α-MnAs (No. 194)
functional: DFT (r2SCAN)
volume: 17.3 Å³/atom
expt.: MnAs (Pnma): volume 16.73 Å³/atom (diffraction)

IrCa3O5 (No. 51)
functional: DFT (r2SCAN)
energy above competing phases: 36 meV/atom

NiBiY2O6 (No. 14)
functional: r2SCAN+U+rVV10
formation energy: -2.59 eV/atom

ZrNi2ZnO5 (No. 14)
functional: r2SCAN+U
largest atomic moment: 1.67 μB
magnetisation: 0.00 T
lead of parallel spins over the best other order: -73 meV per magnetic atom

AlMn2Ge2 (No. 194)
functional: DFT (r2SCAN)
density: 6.07 g/cm³
energy above competing phases: 227 meV/atom
cohesive energy: 3.53 eV/atom
states at Fermi level: 0.52 per eV per atom

In2PbTl2Te3 (No. 108)
functional: r2SCAN+rVV10
shear modulus: 17 GPa
Young's modulus: 43 GPa

Si3As2Se3 (No. 1)
functional: r2SCAN+rVV10
density: 3.89 g/cm³
energy above competing phases: 25 meV/atom
cohesive energy: 3.89 eV/atom

Cd2Cr2C (No. 164)
functional: DFT (PBEsol)
shear modulus: 77 GPa
Young's modulus: 195 GPa

BiBaLi (No. 194)
functional: r2SCAN+rVV10
volume: 33.0 Å³/atom

NiMgGe3As4 (No. 156)
functional: r2SCAN+rVV10
volume: 21.2 Å³/atom

CaCrN2 (Fdd2)
functional: DFT (r2SCAN)
largest atomic moment: 1.68 μB
magnetisation: 0.45 T
size of the spin polarisation at Fermi level: 100 %
lead of parallel spins over the best other order: 63.5 meV per magnetic atom

ReHfBa2N5 (No. 11)
functional: DFT (r2SCAN)
formation energy: -1.20 eV/atom

ZnGeSb2(100) slab (No. 33)
functional: r2SCAN+rVV10
surface energy: 0.62 J/m2

Pd2SrGe4 (No. 12)
functional: DFT (r2SCAN)
volume: 20.4 Å³/atom

orthorhombic BeSiN2(110) slab (No. 33)
functional: DFT (r2SCAN)
remark: may be polar
surface energy: 2.73 J/m2

V2NiO4 (No. 74)
functional: r2SCAN+U
density: 5.05 g/cm³
energy above competing phases: 41 meV/atom

RuFeNiMgO6 (No. 146)
functional: r2SCAN+U
bulk modulus: 182 GPa

Al2MnMoGe2 (No. 5)
functional: DFT (r2SCAN)
shear modulus: 83 GPa
Young's modulus: 205 GPa

NaGaSe2 (I4/mcm)
functional: r2SCAN+rVV10
mass that the first step takes up as O2: 6.8 %

HgNa4S3 (No. 38)
functional: HSEsol
volume: 26.5 Å³/atom

Fe6Ba2O11 (No. 174)
functional: r2SCAN+U
gain of the lowest order found, collinear or not, over the try's own: 14.5 meV per magnetic atom
gain of a non-collinear order with the crystal held: 11.8 meV per magnetic atom
angle between the nearest spins that lie on no one line: 120 °
gain of a non-collinear order over the lowest collinear one: 14.5 meV per magnetic atom
gain of a non-coplanar order over the lowest flat or collinear one: 0.0 meV per magnetic atom
lead of the lowest order, collinear or not, over parallel spins: 291 meV per magnetic atom

Nb2Ni3P4 (P-62m)
functional: r2SCAN+rVV10
density: 6.74 g/cm³
energy above competing phases: 180 meV/atom
cohesive energy: 5.34 eV/atom
states at Fermi level: 0.17 per eV per atom

Co2GeO5 (No. 15)
functional: r2SCAN+U
density: 6.40 g/cm³
energy above competing phases: 83 meV/atom

InCo2Ti2(110) slab (No. 127)
functional: DFT (r2SCAN)
work function: 4.19 eV